Calculated properties

* NaSbSe2 [No. 166], on the lattice of NaAsSe2: HSE06@PBE computed electronic band gap 1.2 eV [observed: unstrained NaSbSe2 (Fm-3m): band gap = 1.3 eV (298 K, approximate)]
* ordered Na1.5Li1.5P [No. 47]: SCAN computed electronic band gap 0.9 eV
* copper indium oxide [No. 99]: PBE (remark: doubtful) length of lattice vector c 3.292 Å
* beta-FeB [Pnma], -1.2% biaxial strain in the (001) plane: PBE density of electronic states g(E) within roughly 0.2 eV on either side of the Fermi level 0.802 states/eV per atom, spin polarisation in the vicinity of the Fermi level -73.43 %, maximum local spin moment 1.210 μB, mean in-plane stress (negative in compression) -6.163 GPa [observed: unstrained FeB (Pnma): ordered moment = 1.1 μB (for Fe, 4 K, magnetisation)]
* ZnHgSSe [Pmm2], +1.5% biaxial strain in the (001) plane: PBEsol (remark: doubtful: the gap is so narrow that the bands may be crossed or inverted) computed minimum vertical band gap 0.089 eV
* SnNiCuAg [No. 25]: PET-OMat-S (machine-learned potential) formation energy 0.0 eV atom⁻¹
* Sc2O2Se [No. 139]: HSE06 computed minimum vertical band gap 3.090 eV
* Bi3AlO6 [R3]: SevenNet-0 (machine-learned potential) formation energy -1.6 eV atom⁻¹
* InAu2 [No. 194]: r2SCAN formation energy -0.1 eV atom⁻¹
* ordered Ge0.25Si0.75O2 [No. 65], +1.6% biaxial strain in the (001) plane: PBEsol cell parameter a 6.082 Å, length of lattice vector b 6.130 Å, length of lattice vector c 5.429 Å, crystal density 4.674 g cm⁻³, ⟨d_NN⟩ 1.780 Å, min. Si–1NN distance 1.763 Å
* Pd2Co3 [No. 139], spins alternating (100) planes: PBEsol magnetization M 0.0 μB/atom
* Hf3TiC4 [P4/mmm]: PET-MAD-S 1.6 (machine-learned potential) lowest Γ-point phonon frequency excluding acoustic modes (imaginary reported as negative) 102.0 cm^-1
* GaAl2N3 [No. 156]: MACE-MPA-0 (machine-learned potential) elastic constant C44 93.32 GPa, ν_VRH 0.244, H_V (empirical estimate) 16.14 GPa, aggregate compressional wave velocity V_P 8.717 km s⁻¹, S-wave velocity of the polycrystalline material 5.069 km s⁻¹, θ_D from elastic constants 752.4 K
* CaAu5 [F-43m]: r2SCAN computed electronic band gap 0.0 eV [observed: band gap = 0 eV (AuBe5 type, a metal, no gap)]
* NaCl-type scandium arsenide: PBE density of electronic states g(E) within roughly 0.2 eV on either side of the Fermi level 0.136 states/eV per atom, arithmetic mean of the Voigt and Reuss shear moduli 54.69 GPa, Young's modulus E in the Hill approximation 135.4 GPa, elastic constant C11 194.0 GPa, elastic constant C12 32.40 GPa, elastic constant C44 41.92 GPa
* LiHgO [C2/c], at 2.5 GPa: r2SCAN volume per atom 15 A^3/atom
* rock-salt vanadium nitride [No. 225]: PET-MAD-S 1.6 (machine-learned potential) aggregate compressional wave velocity V_P 8.283 km s⁻¹, S-wave velocity of the polycrystalline material 4.173 km s⁻¹, θ_D from elastic constants 678.8 K [observed: Debye temperature = 420 K (B1, calorimetric, computed per mole of metal atoms, not per mole of all atoms, low-temperature specific heat)]
* L12 Cu3Pd, +2% biaxial strain in the (111) plane, other dimensions held: PET-OMAD-S (machine-learned potential) lowest Γ-point phonon frequency excluding acoustic modes (imaginary reported as negative) 126.4 cm^-1
* zinc gallium telluride [No. 82], on the lattice of CdGa2Te4: PBE average electron effective mass 0.10 m0
* VLuCa2O6 [No. 14]: PBE+U cell parameter a 5.491 Å, length of lattice vector b 5.677 Å, length of lattice vector c 9.566 Å, angle between the a and c axes of the conventional cell 124.6 deg
* AlLi2Ti [No. 225]: PBE volume per atom 15 A^3/atom
* Pt3TiSSe7 [No. 6]: PBE+D3(BJ) (remark: doubtful: it relaxed to a cell whose proportions differ from the given one's by over 8%) volume per atom 20 A^3/atom
* L12 Ag3Au [No. 221]: PBE volume per atom 18 A^3/atom
* VO [Pm-3m], on the lattice of NbO: MACE-MPA-0 (machine-learned potential) B_0 115 GPa